Computed values

Sb<sub>17</sub>S<sub>27</sub> in P1, no. 1; r2SCAN+rVV10; heat of formation: -0.24 eV atom⁻¹
Y5Ge3 in I4/mcm; r²SCAN; heat of formation: -0.85 eV atom⁻¹ [expt.: Y5Ge3 (P63/mcm): formation enthalpy -719 kJ/mol (give or take 0.052, at 298 K)]